Calculated properties

crystal & space group & system & theory & remark & result & experimental value \\
\hline
AlGaGdLuO₆ & P2₁ & - & HSE06 & without LO-TO splitting & highest-frequency Γ mode without LO–TO splitting 712 cm-1 & - \\
FeMoN₂ (iron molybdenum nitride) & P6₃/mmc & (101̄4) surface plane & r2SCAN & - & surface formation energy 2.22 J m-2 & - \\
intermetallic Ni₃Pt₂ & P1̄ & - & r2SCAN & - & shear modulus μ 86 GPa; elastic modulus 229 GPa & - \\
MnReO5 & P21/c & - & r2SCAN & - & shear modulus μ 66 GPa; elastic modulus 161 GPa & - \\
Bi₃₀GeIn₃₂Te & P4̄3m & - & r2SCAN+rVV10 & - & magnetic moment 0.00 μB/atom & - \\
TiMoN2 & P63/mmc & (10-12) surface & r2SCAN & - & surface formation energy 1.15 J m-2 & - \\
LuGaO₃ (lutetium gallium oxide) & P6₃cm & - & r2SCAN & - & ΔHf -2.99 eV/atom & - \\
CuScS₂ (copper scandium sulfide) & C2/m & (001) surface plane & r2SCAN & - & surface formation energy 0.43 J m-2 & - \\
Be4BPS4 & R3m & - & r2SCAN & - & V/N 13.8 Å3/atom & - \\
vanadium dioxide(M) & - & - & r2SCAN+U & - & theoretical density 4.66 g/cm3; energy relative to competing phases -17 meV per atom & density 4.654 g/cm³ \\
NiPtP₄ (nickel platinum phosphide) & P2₁/c & - & r2SCAN+rVV10 & - & ΔHf -0.60 eV/atom & - \\
intermetallic TaNbIr & Cmmm & - & r2SCAN & - & magnetic moment 0.00 μB/atom & - \\
BaZn₇Sc₁₆O₃₂ (barium zinc scandium oxide) & P4̄3m & - & r2SCANh & - & magnetic moment 0.00 μB/atom & - \\
Ag32O16N15HS8 & P1 & - & r2SCANh & - & calculated band gap Eg 1.56 eV & - \\
Os₄ZnAl₆Si (osmium zinc aluminum silicide) & P2 & (100) surface plane & r2SCAN & - & surface formation energy 2.52 J m-2 & - \\
Sc₂Nb₂F₁₃ (scandium niobium fluoride) & P1̄ & - & r2SCAN & - & shear modulus μ 31 GPa; elastic modulus 69 GPa & - \\
molybdenum trioxide & P6₃cm & - & r2SCAN+U & - & calculated band gap Eg 2.42 eV & MoO3 (Pnma): band gap 2.9 eV \\
As₂Ge₄Te₇ & R3̄m & - & the study of doping limits (r2SCAN+rVV10, against HSE06's band edges) & - & p-type Fermi level limit above Ev -0.18 eV & - \\
BrCd₂PSe₂Zn₂ & Pc & - & r2SCAN+rVV10 & - & ΔHf -0.63 eV/atom & - \\
CaO₃Sr & P4/nmm & - & r2SCAN & - & theoretical density 4.16 g/cm3; energy relative to competing phases 49 meV per atom; crystal binding energy relative to isolated atoms 4.98 eV/atom & - \\
Sr2Zr3N5 & R-3m & face: (0 0 1) & r2SCAN & - & E_surf of the energetically most favourable (001) termination 1.24 J m-2; work function of the most stable (001) termination 3.20 eV & - \\
TlCaVO₅ (thallium calcium vanadium oxide) & C2/c & - & r2SCAN & - & magnetic moment 0.00 μB/atom & - \\
CuNbMo₂S₆ (copper niobium molybdenum sulfide) & Pnma & - & r2SCAN+rVV10 & - & V/N 17.6 Å3/atom & - \\
Sm₃Sc(HO₂)(SeO₄)₄(OH)₃·4H₂O & P1 & - & derived from HSE06, and from the study of self-trapping (r2SCAN+rVV10, with the carrier's self-interaction removed), with any spin-orbit correction & 4f levels left out & calculated band gap (including any spin-orbit correction) minus the self-trapped hole level depth 1.59 eV & - \\
intermetallic Mn₃Ga₄ & C2/m & (201) surface plane & r2SCAN & - & surface formation energy 1.21 J m-2 & - \\
GeHgIn₂N₄ & I4̄2m & - & HSE06 & - & calculated minimum vertical gap between the valence and conduction bands 0.68 eV; calculated band gap with SOC 0.64 eV & - \\
MgCdS₂ (magnesium cadmium sulfide) & P4/mmm & - & HSE06 & - & calculated band gap Eg 1.23 eV & - \\
CdGa₂P₄Si & I4̄2m & (001) surface plane & r2SCAN & - & surface formation energy 1.07 J m-2 & - \\
CrAsO4 & Cmcm & - & HSE06 & - & calculated minimum vertical gap between the valence and conduction bands 3.96 eV & - \\
CaZn₂N₂ (calcium zinc nitride) & P3̄m1 & - & HSE06 & - & ΔHf -0.40 eV/atom & - \\
mercury sulfide & Pnma & - & rev-vdW-DF2 & - & V/N 25.1 Å3/atom & HgS (F-43m): volume 25.05 Å³/atom (diffraction) \\
Al₄Sn₃Ta₃S₂₀ (aluminum tin tantalum sulfide) & P1 & (011̄) surface plane & r2SCAN & - & surface formation energy 0.12 J m-2 & - \\